DFT results

NaPb2BiO6 in R3 was studied in r²SCAN, where its calculated lowest direct bandgap equals 1.50 eV.
Within an independent-particle absorption spectrum (r²SCAN, shifted to HSE06's gap), K2CuSb in Cmcm (gap: HSE06, wavelength: 589, thickness: 500) is found to have a calculated optical absorption edge minus bandgap of 0.46 eV, a refractive index at 589 nm of 3.04 and an optical anisotropy Δn (589 nm) of 0.576.
Within HSE, Al2AsP in P-4m2 is found to have a HSE06-calculated position of the strongest infrared absorption line of 422 cm^-1, a maximum IR mode intensity calculated with HSE06 of 972 km/mol per formula unit, a total IR intensity per unit volume (HSE06) of 20.11 km/mol per Å³, a fraction of the total IR intensity in the strongest line (HSE06) of 56 % and a maximum phonon frequency ω_max at Γ (HSE06, no NAC) of 422 cm^-1.
Within r²SCAN, ThRhCd2(211) surface in Fm-3m (remark: perhaps lowered by a distortion) is found to have an E_surf of 0.16 J/m^2.
BaCa5O6 in C2/m (temperature: 300, mass of: Ba, mass: 87.6) was studied in Boltzmann equation in r²SCAN, with Ba's mass set to 87.6, where its directionally averaged κL at room temperature from the r2SCAN phonon BTE with one element's mass altered equals 3.21 W m⁻¹ K⁻¹, its largest eigenvalue of κ_lat (r2SCAN, phonon BTE, T = 300 K, one element's mass altered) equals 3.69 W m⁻¹ K⁻¹, its smallest principal component of the lattice thermal conductivity tensor at room temperature from the Boltzmann transport equation with r²SCAN and a modified mass for one element equals 2.65 W m⁻¹ K⁻¹, its κ_lat anisotropy ratio (max/min) at room temperature from the r2SCAN phonon BTE with mass substitution on a single element equals 1.39, its isotopically pure average lattice thermal conductivity at room temperature (r2SCAN, BTE, one element's mass changed) equals 3.22 W m⁻¹ K⁻¹ and its r²SCAN BTE mode-averaged phonon linewidth normalized by frequency at room temperature with mass substitution on one element equals 3.44 %.
Pd5ZnP in P4/mmm was studied in G0W0@r²SCAN, where its τe at 2 eV (G₀W₀) equals 12.8 fs, its G0W0 electron inelastic scattering length at 2 eV equals 8.8 nm, its G0W0 electron inelastic scattering length at 5 eV equals 2.41 nm, its inelastic lifetime τ of 2 eV holes in the G0W0 approximation equals 5.3 fs and its G0W0 hole inelastic mean free path at 2 eV equals 1.2 nm.
Zn2Ge3O8 in P4332 was studied in r²SCAN's bands fitted to HSE06's (with spin-orbit coupling), where its energy gap Eg of the band structure used, at the HSE06+SOC level equals 4.58 eV.
Within phonons alone in PBEsol, with the spins held in order, at 300 K, MnGa2 in P4/mmm is found to have a phonon-limited electron MFP at room temperature of 5.4 nm and a phonon contribution to the electrical resistivity at room temperature of 27.57 μΩ cm.
Zr3TiSn4O12 in Pm was studied in r²SCANh, where its mean atomic volume equals 14.1 Å³/atom.
Cd4TeS3 in Pmn2_1 was studied in perturbation theory (r²SCAN), where its high-frequency dielectric constant ε∞ used in the AMSET calculation equals 6.0.
Within r²SCAN+rVV10, NaSb3O4Cl2 in Amm2 is found to have a total magnetic moment per atom of 0.00 μ_B/atom.
La3Pd4Zn4 in Immm was studied in r²SCAN, where its calculated density equals 8.13 g/cm³, its energy relative to competing phases equals -10 meV/atom, its atomisation energy per atom equals 3.82 eV/atom and its DOS at the Fermi level equals 0.49 per eV per atom.
Within HSE, orthorhombic Mo4O11 in Pnma is found to have a largest atom-resolved magnetic moment of 0.15 μ_B and a net magnetization of 0.02 T.
Within HSE, Ca6SiO8 in Fm-3m is found to have a calculated lowest direct bandgap of 4.52 eV.
Within Boltzmann equation in the hybrid HSE06, SrGa2As2O7 in R32 is found to have a mean relative phonon linewidth at room temperature (BTE, HSE06) of 17.89 %.
SrSnGeO5 in P-1 was studied in r²SCAN+rVV10, where its total magnetic moment per atom equals 0.00 μ_B/atom.
Within r²SCAN+rVV10, KAg2AsO4 in I-42m is found to have a mean atomic volume of 14.9 Å³/atom. In the lab, it shows a volume of 15.42 Å³/atom (293 K, diffraction).
Cd3BeS4 in I-42m was studied in AMSET without the carriers' screening of phonons (r²SCAN's bands fitted to HSE06's, with spin-orbit coupling), where its POP share of the total hole scattering rate at 900 K (pure crystal) equals 94 %, its thermoelectric power factor (PF) anisotropy ratio, best/worst axis, with hole doping optimized for the best axis (AMSET, T = 900 K) equals 1.2, its maximum p-type power factor along the best axis at 900 K from AMSET equals 15.8 μW/(cm K²), its p-type conductivity at p = 10¹⁹ cm⁻³ and 900 K (AMSET) equals 6 S/cm and its hole mobility at p = 10¹⁹ cm⁻³ and 900 K (AMSET) equals 4 cm²/(V s).
SrMg3SiN4 in Cm was studied in HSE, where its total magnetic moment per atom equals 0.00 μ_B/atom.
CuMg2V2O8 in P2_1/c was studied in r²SCAN+U, where its phonon mean free path at 50% cumulative lattice thermal conductivity at room temperature (BTE, r2SCAN+U) equals 56.2 nm and its r2SCAN+U BTE 4ph share of heat-carrying phonon scattering at room temperature equals 7.0 %.
Within Boltzmann equation in r²SCAN, Zn2TeS in I-42d (temperature: 300) is found to have an average lattice thermal conductivity at room temperature from the Boltzmann transport equation with r2SCAN of 14.37 W m⁻¹ K⁻¹, a lattice thermal conductivity along the least conductive direction at room temperature (r2SCAN) of 14.3 W m⁻¹ K⁻¹, a κL anisotropy (max/min) at room temperature from the r²SCAN phonon BTE of 1.02, a r2SCAN Boltzmann-equation mean phonon linewidth relative to frequency at room temperature of 1.53 % and an off-diagonal share of the lattice thermal conductivity at room temperature from r2SCAN Boltzmann transport of 0.94 %.
Within r²SCAN, with independent particles, LaMgCu2 in P6_3/mmc is found to have a thin-film extinction coefficient (k) at λ = 193 nm of 1.86 and a n_film(193 nm) of 0.97.
TiPtGa in P6_3/mmc was studied in r²SCAN, where its total magnetic moment per atom equals 0.00 μ_B/atom.
Within r²SCAN+rVV10, SrCu4As2(10-14) surface in R-3m is found to have an E_surf of 0.95 J/m^2.
InSiS3 in P-31m was studied in HSE06+D3, where its E_form equals -0.71 eV/atom.
The (131) surface of LiLa4AlO8 in Cmmm was studied in r²SCAN, where its ionization potential equals 5.82 eV.
Within r²SCAN0, thortveitite-type Sc2Ge2O7 in C2/m is found to have a calculated bandgap energy of 7.67 eV.
Within r²SCAN, Sc2CoAl8 in P4/mmm is found to have an E_form of -0.48 eV/atom.
Within r²SCAN, samarium calcium oxoborate (Ca4SmO(BO3)3) in Cm (remark: 4f levels left out) is found to have a calculated bandgap energy of 5.06 eV.
MgAs2O4 in P4_2/mbc was studied in Meep, on r²SCAN with the gap of HSE06, where its wire-grid extinction ratio (ER) at λ = 248 nm equals 6.3 dB and its WGP transmittance at 248 nm equals 79 %.
Within r²SCAN+rVV10, NiGeSb in P2_1/c is found to have an E_form of -0.16 eV/atom.
Sc5AsSe5 in C2/m was studied in r²SCAN+rVV10, where its calculated density equals 4.84 g/cm³, its energy relative to competing phases equals -3 meV/atom, its atomisation energy per atom equals 5.32 eV/atom and its DOS at the Fermi level equals 0.33 per eV per atom.